Simulation summary

Formula & Space group & Case & Theory & Remark & Result & measured \\
\hline
rhombohedral cesium tribromide & R-3m, #166 & - & HSE06 & - & calculated widest gap in the density of states around E$_F$ 3.368 eV; calculated HOMO-LUMO gap 3.368 eV & - \\
monoclinic Al$_5$NAs$_4$ & Cm, #8 & neutral As antisite on the Al site (site 2 of 5), 50 atoms per supercell & HSE06 & - & calculated widest gap in the density of states around E$_F$ 0.652 eV & - \\
monoclinic Y$_2$C$_3$N$_6$ & C2/m, #12 & - & r2SCAN0 & - & calculated widest gap in the density of states around E$_F$ 4.535 eV; calculated HOMO-LUMO gap 4.535 eV & - \\
Ta$_2$Mo$_3$S$_{10}$ (tantalum molybdenum sulfide) & - & neutral Mo antisite on the Ta site (site 2 of 2) in a sheet, 30 atoms per supercell & TASK & - & calculated widest gap in the density of states around E$_F$ 1.104 eV; calculated HOMO-LUMO gap 0.000 eV & - \\
CaGa2As2 & P63/mmc & Bi substituting for As, 6.25% Bi & HSE06 & - & calculated widest gap in the density of states around E$_F$ 0.383 eV; calculated HOMO-LUMO gap 0.383 eV & - \\
8H-silicon carbide & - & Ir-on-Si substitution (site 3 of 4), 4.17% Ir doping & HSE06 & - & calculated widest gap in the density of states around E$_F$ 1.226 eV; calculated HOMO-LUMO gap 0.000 eV & undoped SiC (8H, P63mc): band gap = 2.86 eV (indirect, exciton gap) \\
cubic CaSiO3 perovskite & Pm-3m & Sr substituting for Ca, 1 in 8 & PBEsol & - & calculated widest gap in the density of states around E$_F$ 3.806 eV; calculated HOMO-LUMO gap 3.806 eV & - \\
rhombohedral Sr$_3$Sc$_4$O$_9$ (strontium scandium oxide) & R3, #146 & Pb-on-Sc substitution (site 2 of 4), 1/8 substitution & PBEsol & - & calculated widest gap in the density of states around E$_F$ 1.877 eV; calculated HOMO-LUMO gap 0.000 eV & - \\
Zn2SSe & Pmm2 & Te substituting for S (site 1 of 3), 1 in 6 & HSE06 & - & calculated widest gap in the density of states around E$_F$ 2.588 eV; calculated HOMO-LUMO gap 2.588 eV & - \\
monoclinic Al$_7$P$_5$Sb$_2$ & Cm, #8 & Pb-on-Al substitution (site 1 of 7), 1/21 substitution & r²SCAN & - & calculated widest gap in the density of states around E$_F$ 0.257 eV; calculated HOMO-LUMO gap 0.000 eV & - \\
monoclinic SrCa$_5$O$_6$ (strontium calcium oxide) & C2/m, #12 & Na-on-Ca substitution (site 1 of 3), 1/15 substitution & HSE06 & - & calculated widest gap in the density of states around E$_F$ 5.034 eV; calculated HOMO-LUMO gap 0.000 eV; maximum local spin moment 0.331 Bohr magnetons & - \\
rhombohedral RaB$_2$PbO$_6$ & R-3, #148 & neutral O self-interstitial, 40 atoms per supercell & B3LYP & doubtful & calculated widest gap in the density of states around E$_F$ 1.973 eV & - \\
rhombohedral Ba$_2$PbB$_6$O$_{12}$ & R-3, #148 & La-on-Ba substitution, 1/4 substitution & r²SCAN & - & calculated widest gap in the density of states around E$_F$ 3.688 eV; calculated HOMO-LUMO gap 0.000 eV & - \\
Ruddlesden-Popper Ba2SnO4 & I4/mmm & Co substituting for Sn, 1 in 5 & PBEsol+U & - & calculated widest gap in the density of states around E$_F$ 0.811 eV; calculated HOMO-LUMO gap 0.372 eV & - \\
Mo4SSe5Te2 & P3m1 & - & HSE06+D3(BJ) & - & calculated widest gap in the density of states around E$_F$ 0.895 eV; calculated HOMO-LUMO gap 0.895 eV & - \\
orthorhombic perovskite lanthanum gallate & - & - & LDA & - & calculated widest gap in the density of states around E$_F$ 3.526 eV; calculated HOMO-LUMO gap 3.526 eV & band gap = 4.4 eV \\
Cu2AlBSe4 & I-4 & Pb substituting for B, 1 in 4 & LDA & - & calculated widest gap in the density of states around E$_F$ 0.368 eV; calculated HOMO-LUMO gap 0.000 eV & - \\
scheelite-type calcium molybdate & I4$_1$/a, #88 & Hf-on-Ca substitution, 1/4 substitution & DD-PBE0 & - & calculated widest gap in the density of states around E$_F$ 2.620 eV; calculated HOMO-LUMO gap 2.084 eV; total spin magnetic moment of the cell 2 Bohr magnetons & undoped CaMoO4 (tetragonal scheelite, I41/a): band gap = 4.5 eV (single crystal, optical absorption) \\
orthorhombic ordered In$_{0.25}$Al$_{0.75}$As & Pmm2, #25 & Ga-on-In substitution, 1/4 substitution & r²SCAN & - & calculated widest gap in the density of states around E$_F$ 1.739 eV; calculated HOMO-LUMO gap 1.739 eV & - \\
orthorhombic ordered Cd$_{0.75}$Zn$_{0.25}$S$_{0.5}$Te$_{0.5}$ & Pmm2, #25 & I-on-Te substitution (next to 2 Cd and 2 Zn), 1/8 substitution & PBEsol+D3(BJ) & - & calculated widest gap in the density of states around E$_F$ 0.389 eV; calculated HOMO-LUMO gap 0.000 eV & - \\
trigonal ordered MoSSe$_{0.5}$Te$_{0.5}$ & P3m1, #156 & neutral Te antisite on the S site (site 2 of 2), 24 atoms per supercell & HSE06@PBE & - & calculated widest gap in the density of states around E$_F$ 0.859 eV; calculated HOMO-LUMO gap 0.859 eV & - \\
alpha-BiSeO$_3$Cl & - & neutral interstitial F atom, 24 atoms per supercell & DD-r2SCANH & - & calculated widest gap in the density of states around E$_F$ 3.684 eV; total spin magnetic moment of the cell 1 Bohr magnetons; maximum local spin moment 0.253 Bohr magnetons & - \\
monoclinic ordered Rb$_{0.5}$K$_{1.5}$AuP & Pm, #6 & neutral Rb vacancy, 32 atoms per supercell & HSE06 & - & calculated widest gap in the density of states around E$_F$ 1.422 eV; calculated HOMO-LUMO gap 0.000 eV & - \\
Ba2LaRuO6 & P-1 & Mg_La, 1/4 substitution & HSE06 & not the ground state & calculated widest gap in the density of states around E$_F$ 1.424 eV; calculated HOMO-LUMO gap 0.000 eV; total spin magnetic moment of the cell 11 Bohr magnetons & - \\
Ca2MnSnSe4 & P2/m & neutral Se vacancy (next to 3 Ca, 1 Mn and 2 Sn), 32-atom cell & r2SCANh & - & calculated widest gap in the density of states around E$_F$ 1.099 eV; calculated HOMO-LUMO gap 1.099 eV; total spin magnetic moment of the cell 20 Bohr magnetons; maximum local spin moment 4.684 Bohr magnetons & - \\
SnTaNbO6 & Cm & - & HSE06 & - & calculated widest gap in the density of states around E$_F$ 3.325 eV; calculated HOMO-LUMO gap 3.325 eV & - \\
ilmenite-type CuVO$_3$ & R-3, #148 & Ti-on-Cu substitution, 1/8 substitution & HSE06 & doubtful: the cells may be in different spin or electronic states, so their differences needn't come from the stated change & calculated widest gap in the density of states around E$_F$ 1.137 eV; calculated HOMO-LUMO gap 1.137 eV & - \\
Ga6Al2As7Sb & Pmm2 & - & mBEEF & - & calculated widest gap in the density of states around E$_F$ 0.981 eV; calculated HOMO-LUMO gap 0.981 eV & - \\
thortveitite-type Ca2As2O7 & C2/m & Se substituting for O (site 1 of 3), 1 in 21 & r2SCANh & doubtful: the cell's symmetry or starting geometry may have kept it from a lower structure & calculated widest gap in the density of states around E$_F$ 3.081 eV; calculated HOMO-LUMO gap 3.081 eV & - \\
MgZnIn4O8 & R3m & neutral O vacancy (next to 2 In, 1 Mg and 1 Zn), 28-atom cell & BEEF-vdW & - & calculated widest gap in the density of states around E$_F$ 0.343 eV; calculated HOMO-LUMO gap 0.329 eV & - \\
triclinic SrLa$_2$P$_2$N$_6$ & P-1, #2 & neutral La vacancy, 33 atoms per supercell & HSE06 & - & calculated widest gap in the density of states around E$_F$ 3.312 eV; calculated HOMO-LUMO gap 0.000 eV & - \\
hexagonal Y$_2$CSe & P6$_3$/mmc, #194 & neutral C vacancy, 32 atoms per supercell & r²SCAN & - & calculated widest gap in the density of states around E$_F$ 0.285 eV; calculated HOMO-LUMO gap 0.000 eV & - \\